With r²SCAN, we obtain for Cs2GaCl5 (space group I4mm) (on the lattice of Cs2InCl5) (remark: without LO-TO splitting) a highest Γ-point phonon frequency of 342 cm⁻¹. With HSE12s, we obtain for SnV3N (space group Pm-3m) a Poisson's ratio (Hill) of 0.339, a longitudinal sound velocity v_l (polycrystalline) of 6.641 km s⁻¹, a S-wave velocity of the polycrystalline material of 3.276 km s⁻¹ and a Θ_D (elastic) of 471.6 K. With r²SCAN, we obtain for Rh9TiHf2 (space group P-3m1) (remark: without LO-TO splitting) a highest Γ-point phonon frequency of 243 cm⁻¹. With TM, we obtain for Al6As5Sb (space group P-4m2) (P = 1 GPa) a computed band gap of 1.05 eV. Calculations on AlGaBaTe4 (space group P4/nbm) with r2SCAN+D3(BJ)-ATM (remark: without LO-TO splitting) yield a highest Γ-point phonon frequency of 333 cm⁻¹. With r²SCAN, we obtain for HfSiO4 (space group I41/amd) (at 15 GPa) a volume per atom of 10.1 A^3/atom. Experimentally, HfSiO4 (I41/amd) at ambient pressure has a volume of 10.73 Å³/atom (diffraction). With PET-OMat-S (machine-learned potential), we obtain for AlSc2Y2N5 (space group R-3m) a volume per atom of 12.2 A^3/atom. With PBEsol, we obtain for PbZnSeTe (space group Cc) a S-wave velocity of the polycrystalline material of 1.374 km s⁻¹ and a Θ_D (elastic) of 150.3 K. Calculations on Rb2K2BeAsP (space group R3m) (-3% uniaxial strain along [11-20]) with r²SCAN (remark: without LO-TO splitting) yield a highest Γ-point phonon frequency of 839 cm⁻¹. Calculations on ZrNiO3 (space group R-3) (+1.5% equibiaxial strain in (10-10)) with HSE06 yield a lattice constant c of 14.16 Å, a volumetric mass density of 5.679 g/cc, a mean nearest-neighbour distance of 2.038 Å, a minimum first-shell distance around O of 2.017 Å, a longest O–X distance (X = first-shell neighbor) of 2.214 Å and an ε_zz (z normal to the (10-10) plane) of -1.313 %. With r²SCAN, we obtain for Al4HgAs4Se (space group R3m) a ΔH_f of -0.56 eV per atom. Calculations on TaInO4 (space group I41md) with HSE06+BSE yield an index of refraction n at a wavelength of 589 nm accounting for electron-hole attraction of 2.269. With BEEF-vdW, we obtain for AlP (space group P42/mnm) (+1% equibiaxial strain in (100)) a computed direct gap E_g,dir of 1.903 eV. As measured, unstrained AlP (zincblende, F-43m) has a smallest direct gap of 3.63 eV (at zone centre, extrapolated to 0 K). Calculations on Lu4Ba3O9 (space group R3) (under uniaxial strain of +1.5% in the [1-100] direction, other dimensions fixed) with r²SCAN (remark: without LO-TO splitting) yield a highest Γ-point phonon frequency of 672 cm⁻¹. With PET-MAD-S 1.6 (machine-learned potential), we obtain for B4AlSb3As2 (space group Imm2) (uniaxial strain ∥ [001]: +1.5%) a volume per atom of 18.1 A^3/atom. Calculations on Y2ZnIn (space group Fm-3m) with HSE06 (remark: without LO-TO splitting) yield a highest Γ-point phonon frequency of 153 cm⁻¹. Calculations on rutile (TiO2) (P = 2.5 GPa) with r2SCAN+SOC yield a computed band gap of 2.24 eV. As measured, TiO2 (rutile, P42/mnm) at ambient pressure has a band gap of 3.0 eV (bulk). With r²SCAN, we obtain for Li4AuI2Cl (space group P2/m) a ⟨d⟩ from the Li site to its 6 NNs of 2.833 Å. Calculations on K2PbSe2O8 (space group R-3m) (-0.8% biaxial strain in the (11-20) plane) with r²SCAN yield a strain energy E_s of 0.507 meV per atom and a direction-averaged in-plane stress σ_ip (positive for tension) of -0.671 GPa. With r²SCAN, we obtain for Pt2AuCu (space group P4/mmm) (remark: without LO-TO splitting) a highest Γ-point phonon frequency of 187 cm⁻¹. With vdW-DF3-opt1, we obtain for HgCl2 (space group P3m1) a ΔH_f of -0.75 eV per atom. In the lab, HgCl2 (orthorhombic, Pnma) shows a formation enthalpy of -230.1 kJ/mol (298 K). Calculations on SnBeLi2Se4 (space group I-4) with PBEsol yield a bulk elastic modulus of 38 GPa. With PET-OMAD-S (machine-learned potential), we obtain for chalcopyrite AgTlSe2 (space group I-42d) (-1.5% biaxial strain in the (100) plane) a lowest zone-centre optic mode frequency (negative when imaginary) of 26.59 cm⁻¹. With r²SCAN, we obtain for MoTiN2 (space group Amm2) (at the lattice parameters of WMoN2) a D(E) averaged from about 0.2 eV below to about 0.2 eV above E_F of 0.177 states/eV per atom.